DFT results

Within HSE06, tetragonal Nb5Se4 (I4/m) (sheared by +1.5% between the [001] and [100] axes) is found to have an electronic DOS in a window of about ±0.2 eV centered on the Fermi energy of 0.402 states/eV per atom. Within WC, monoclinic TiWAl6 (C2/m) (under uniaxial strain of -1% in the [100] direction) is found to have an electronic DOS in a window of about ±0.2 eV centered on the Fermi energy of 0.237 states/eV per atom. Within PBEsol, tetragonal Cu4AgAl5 (P4/mmm) (under uniaxial strain of -2.4% in the [110] direction) is found to have an electronic DOS in a window of about ±0.2 eV centered on the Fermi energy of 0.331 states/eV per atom. Within BLYP, LaRu2Ge (Cmcm) is found to have an electronic DOS in a window of about ±0.2 eV centered on the Fermi energy of 0.670 states/eV per atom. Within LDA, rhombohedral SrBiSeS (R3m) is found to have an electronic DOS in a window of about ±0.2 eV centered on the Fermi energy of 0.531 states/eV per atom and a Fermi-surface average of vF of 4.252 10⁵ m/s. Pd3Cu3Sn2 (Pmmm) was studied in r2SCAN, where its electronic DOS in a window of about ±0.2 eV centered on the Fermi energy equals 0.392 states/eV per atom, its GH equals 36.30 GPa, its Hill-averaged Young's modulus equals 100.7 GPa, its νH equals 0.388, its aggregate compressional wave velocity VP equals 4.378 km/s and its polycrystalline transverse sound velocity equals 1.875 km/s. Within r2SCAN, monoclinic ordered Sn0.5Si3.5C (Cm) (biaxial ε∥ = -0.8%, (001) plane) is found to have an electronic DOS in a window of about ±0.2 eV centered on the Fermi energy of 0.031 states/eV per atom, an E_strained − E_unstrained of 1.679 meV atom⁻¹ and a mean biaxial stress (tension positive) of -1.959 GPa. tetragonal HfTaAg (P4/nmm) was studied in r2SCAN, where its electronic DOS in a window of about ±0.2 eV centered on the Fermi energy equals 0.785 states/eV per atom. rhombohedral Ta2WB6 (R-3m) (under uniaxial strain of -2% in the [11-20] direction) was studied in WC, where its electronic DOS in a window of about ±0.2 eV centered on the Fermi energy equals 0.349 states/eV per atom. Within optB88-vdW, tetragonal Ti4CuAl (P4/mmm) is found to have an electronic DOS in a window of about ±0.2 eV centered on the Fermi energy of 0.916 states/eV per atom. Within LDA, Co3Ge2Se2 (R-3m) is found to have an electronic DOS in a window of about ±0.2 eV centered on the Fermi energy of 0.670 states/eV per atom. Within r2SCAN, tetragonal Ta2Co2Al (P4/mbm) (biaxial ε∥ = -1.5%, (001) plane) is found to have an electronic DOS in a window of about ±0.2 eV centered on the Fermi energy of 0.588 states/eV per atom and a mean biaxial stress (tension positive) of -4.033 GPa. cubic Mg2CdH6 (Fm-3m) was studied in PBEsol, where its electronic DOS in a window of about ±0.2 eV centered on the Fermi energy equals 0.115 states/eV per atom. Ir3CuAl4 (P2/m) was studied in LDA (VWN), where its electronic DOS in a window of about ±0.2 eV centered on the Fermi energy equals 0.349 states/eV per atom. When unstrained CrB2 (hexagonal C32 (AlB2-type), P6/mmm) is measured, the ordered moment is 0.5 μB (single crystal, for Cr, neutron scattering). Within HSE06, AlB2-type chromium diboride (P6/mmm) (biaxial ε∥ = -1%, (0001) plane) is found to have an electronic DOS in a window of about ±0.2 eV centered on the Fermi energy of 0.170 states/eV per atom, a spin polarisation in the vicinity of the Fermi level of 12.88 % and a largest on-site spin moment of 2.427 μ_B. hexagonal Mo3Ru2Ni (P-6m2) was studied in PBEsol+SOC, where its electronic DOS in a window of about ±0.2 eV centered on the Fermi energy equals 0.883 states/eV per atom. Within optB86b-vdW, trigonal Nb3Al2Mo4 (P-3m1) is found to have an electronic DOS in a window of about ±0.2 eV centered on the Fermi energy of 0.659 states/eV per atom. Within AM05, TaCo2 (Fd-3m) (+1.5% biaxial strain in the (001) plane) is found to have an electronic DOS in a window of about ±0.2 eV centered on the Fermi energy of 1.413 states/eV per atom, a spin polarisation in the vicinity of the Fermi level of -18.45 %, a largest on-site spin moment of 0.327 μ_B, an E_strained − E_unstrained of 7.171 meV atom⁻¹ and a mean biaxial stress (tension positive) of 6.344 GPa. cubic Pd7Pb (Fm-3m) (in the Ag7Pb lattice) was studied in r2SCAN, where its electronic DOS in a window of about ±0.2 eV centered on the Fermi energy equals 1.460 states/eV per atom, its GH equals 13.75 GPa, its Hill-averaged Young's modulus equals 38.20 GPa, its elastic stiffness constant C11 equals 67.05 GPa, its elastic stiffness constant C12 equals 52.86 GPa and its elastic stiffness constant C44 equals 21.36 GPa. gold (under uniaxial strain of -2.4% in the [110] direction) was studied in LDA, where its electronic DOS in a window of about ±0.2 eV centered on the Fermi energy equals 0.281 states/eV per atom and its Fermi-surface average of vF equals 13.50 10⁵ m/s. Within HSE06, tetragonal Ca2Ir4ZnSi3 (P-4m2) is found to have an electronic DOS in a window of about ±0.2 eV centered on the Fermi energy of 0.245 states/eV per atom. Within r2SCAN, tetragonal RhCo2Ni2Al5 (P4/mmm) is found to have an electronic DOS in a window of about ±0.2 eV centered on the Fermi energy of 0.476 states/eV per atom, a GH of 104.5 GPa, a Hill-averaged Young's modulus of 265.3 GPa, an elastic stiffness constant C11 of 291.3 GPa, an elastic stiffness constant C12 of 136.3 GPa and an elastic stiffness constant C13 of 152.0 GPa. Within r2SCAN, In3Sb2As (I4/mmm) (+0.8% uniaxial strain along [110]) is found to have an electronic DOS in a window of about ±0.2 eV centered on the Fermi energy of 0.549 states/eV per atom, an E_strained − E_unstrained of 0.566 meV atom⁻¹ and a uniaxial stress σ (positive in tension) of 0.860 GPa. tetragonal Mn2Ir2Co2GaSi (P-4m2) (biaxial ε∥ = -0.75%, (001) plane) was studied in PBEsol, where its electronic DOS in a window of about ±0.2 eV centered on the Fermi energy equals 0.369 states/eV per atom, its spin polarisation in the vicinity of the Fermi level equals 95.39 %, its largest on-site spin moment equals 3.258 μ_B, its E_strained − E_unstrained equals 0.908 meV atom⁻¹ and its mean biaxial stress (tension positive) equals -1.537 GPa.